Calculated properties

BEEF-vdW, on RPBE's structures gives the (11-20) surface of Ti3S4 in P63/m (slab: large) an adsorption energy of H by BEEF-vdW of -0.46 eV.
r2SCAN+U predicts that TiV₂MoO₁₀ in Pmn2₁ (element: O) has an energy of a vacancy of O in a face of 2.90 eV.
DFT-PBEsol predicts that RuPdBe₂ in Pmma has a density of 8.74 g/cm³, an energy above competing phases of 72 meV/atom and a states at Fermi level of 0.57 per eV per atom.
r2SCAN+rVV10 gives KNi3Si6 in P-3m1 a density of 4.05 g/cm³, an energy above competing phases of 28 meV/atom, a cohesive energy of 4.77 eV/atom and a states at Fermi level of 0.26 per eV per atom.
r2SCAN with independent particles and HSE06's gap, where absorption reaches 1 per μm predicts that NdZnAsO in R-3m (gap: HSE06, wavelength: 589, thickness: 500) (remark: by direct transitions alone, 0.89 eV above the indirect gap) has a photon energy at which absorption reaches 1 per μm of 2.49 eV.
DFT-r2SCAN gives Li₄WO₅ (11-1) in P-1 a surface energy of 0.7 J/m².
DFT-r2SCAN gives the (01-13) surface of Ni3CuGa6 in P3m1 (no spin) a surface energy of 1.3 J/m².
DFT-r2SCAN predicts that Hf₂In₂N in P-3m1 has a net magnetic moment of 0.0 μB per atom.
r2SCAN+rVV10 gives the (0001) surface of Al7Cr3Te14 in P3 a surface energy of 0.1 J/m².
G0W0 with spin-orbit coupling gives Sc3GaAs4 in P-43m a computed band gap of 1.6 eV.
SCAN gives spinel MgV₂O₄ a volume of 11 Å³ per atom. When it is measured, the volume is 10.66 Å³/atom (diffraction).
DFT-r2SCAN gives an interstitial H atom in calcite-type InBO₃ (remark: may include the filling of a band) a binding energy of one added H atom of -2.31 eV.